Simulation summary

At the GGA-PBEsol level, orthorhombic SrCaMn₂O₅ (space group Pmmm, No. 47) shows a magnetic moment of 0.76 μB per atom.
According to LDA (VWN), orthorhombic TaRuAlCo (space group Pmmm, No. 47) has a magnetic moment of 0.12 μB per atom.
According to GFN1-xTB (tight binding), rhombohedral HfTi₃C₃N (space group R3m, No. 160) (-1% biaxial strain in the (0001) plane) has a V/N of 10.0 Å³ per atom.
At the PBE+D3(BJ) level, Hf3ZrS5Se3 (space group Cm) (-1% biaxial strain in the (100) plane) shows a V/N of 22.4 Å³ per atom.
According to GGA-PBEsol, rhombohedral Mg₅Ag (space group R32, No. 155) has a V/N of 20.4 Å³ per atom.
According to GGA-PBEsol, FeCo3Si4 (space group R3) has a V/N of 10.6 Å³ per atom.
In the lab, Pd3Fe (Pm-3m) shows a C11 of 206 GPa (L12 ordered (Cu3Au type), 80 K) and a C44 of 90 GPa (L12 ordered (Cu3Au type), 80 K). At the EAM (force field) level, L12 Pd₃Fe (space group Pm3̄m, No. 221) shows a Hill-averaged shear modulus G_H of 58.64 GPa, a modulus of elasticity (Hill average) of 160.0 GPa, an elastic modulus C11 of 242.2 GPa, an elastic modulus C12 of 174.0 GPa, an elastic modulus C44 of 84.29 GPa and an isotropic Poisson ratio (VRH) of 0.364.
At the PET-MAD-S 1.6 (machine-learned potential) level, orthorhombic AgSbF₄ (space group Cmmm, No. 65) shows a ΔH_f of -1.90 eV atom⁻¹.
When BP (F-43m) is measured, the bulk modulus is 173 GPa. At the rev-vdW-DF2 level, BP (space group P-6m2) shows a compression modulus of 71 GPa.
At the GGA-PBE level, ScHfCr4 (space group P-3m1) shows a ΔH_f of 0.04 eV atom⁻¹.
At the MACE-MPA-0 (machine-learned potential) level, trigonal ordered In₁.₅Al₁.₅N₂As (space group P3m1, No. 156) (-0.75% biaxial strain in the (0001) plane) shows a strain energy per atom of 0.978 meV atom⁻¹ and an average of the two in-plane principal stresses (tension taken as positive) of -1.236 GPa.
According to SCAN, orthorhombic YScAlN₃ (space group Imm2, No. 44) has a hole effective mass m_h* harmonically averaged over directions of 0.402 mₑ.
At the rVV10 level, InSc5N5Sb (space group P3m1) shows a V/N of 17.0 Å³ per atom.
At the SevenNet-l3i5 (machine-learned potential) level, trigonal ordered MgMnSe₀.₅Te₁.₅ (space group P3m1, No. 156) (remark: not the ground state; without LO-TO splitting) shows a maximum zone-center phonon frequency (no LO-TO splitting) of 229 cm-1.
At the rev-vdW-DF2 level, trigonal PbZrCO (space group P3m1, No. 156) shows a ρ_calc of 7.146 g/cm³, an average nearest-neighbour interatomic distance of 2.182 Å, a cell parameter a of 3.751 Å, a c lattice constant of 6.226 Å and an average distance from the Zr site to its 4 nearest neighbors of 2.181 Å.
According to HSE06@PBE, a freestanding sheet of SnS (on the lattice of SnSe) has an EA of 3.26 eV.
According to r²SCAN+rVV10, monoclinic ordered SnSe₀.₅Te₁.₅ (space group Pm, No. 6) (on the lattice of Pt2SeTe3) has a density of states N(E) averaged over approximately E_F ± 0.2 eV of 0.414 states/eV per atom.
According to GGA-PBEsol, hexagonal ordered ScGa₀.₅Al₀.₅O₃ (space group P6̄m2, No. 187) has a ΔH_f of -3.07 eV atom⁻¹.
According to LAK, Sn3Si5 (space group P-43m) (at 2 GPa) has an electron effective mass m* of 0.19 mₑ.
According to rigid-ion Morse (force field), cubic Ba₂SnTiO₆ (space group Fm3̄m, No. 225) (+1% uniaxial strain along [001]) has a strain energy per atom of 0.654 meV atom⁻¹ and a σ_uniaxial (tensile > 0) of 1.548 GPa.
According to PBE+D3(BJ), monoclinic TiZr₂TaSe₈ (space group C2/m, No. 12) (+1.5% biaxial strain in the (100) plane) has a V/N of 23.0 Å³ per atom.
According to mBJ, In3AlN4 (space group Pm) has an electron effective mass m* of 0.17 mₑ.
In the lab, GaAs (P63mc) shows a highest zone-centre phonon of 267 cm⁻¹ (nanostructure, Raman scattering at room temperature). At the GGA-PBEsol level, wurtzite GaAs (space group P6₃mc, No. 186) (remark: without LO-TO splitting) shows a maximum zone-center phonon frequency (no LO-TO splitting) of 268 cm-1.
At the PW91 level, rock-salt InN (space group Fm-3m) (remark: doubtful) shows a density of states N(E) averaged over approximately E_F ± 0.2 eV of 0.016 states/eV per atom.
According to r²SCAN, Ti2SiGeO8 (space group Imm2) (-2% biaxial strain in the (001) plane) has a cell parameter a of 6.128 Å, a lattice parameter b of 6.168 Å, a c lattice constant of 5.879 Å, a ρ_calc of 4.849 g/cm³, an average nearest-neighbour interatomic distance of 1.822 Å and a smallest first-neighbour distance of germanium of 1.852 Å.
In experiments on Fe (Im-3m), the volume is 11.73 Å³/atom (diffraction). At the r²SCAN level, bcc Fe shows a V/N of 11.7 Å³ per atom.
At the r²SCAN level, RuCoAl2 (space group P4/mmm) (-2.4% biaxial strain in the (001) plane, other dimensions held) shows a frequency of the lowest Γ-point optical mode (negative values denote imaginary frequencies) of 203.0 cm-1.
When HMnO2 (Pnma) is measured, the volume is 8.72 Å³/atom (diffraction). At the GGA-PBEsol level, groutite (HMnO₂) (started as Pmc21) (remark: not the ground state) shows a V/N of 8.6 Å³ per atom.
According to SevenNet-0 (machine-learned potential), monoclinic HfS₂ (space group P2₁/c, No. 14) has a Hill-averaged shear modulus G_H of 34.02 GPa and a modulus of elasticity (Hill average) of 86.98 GPa.
Measurements on LaAuSb2 (P4/nmm) find a volume of 25.66 Å³/atom (diffraction). According to MACE-MPA-0 (machine-learned potential), tetragonal LaAuSb₂ (space group P4/nmm, No. 129) has a V/N of 26.7 Å³ per atom.
According to GGA-PBE, cubic SrSnO₃ (space group Pm3̄m, No. 221) (on the lattice of BaSnO3) (remark: doubtful) has a hole effective mass m_h* harmonically averaged over directions of 1.047 mₑ.
As measured, unstrained NiAl (Pm-3m) has a volume of 11.96 Å³/atom (diffraction). At the r²SCAN level, B2 NiAl (space group Pm-3m) (+1% biaxial strain in the (001) plane) shows a V/N of 11.8 Å³ per atom.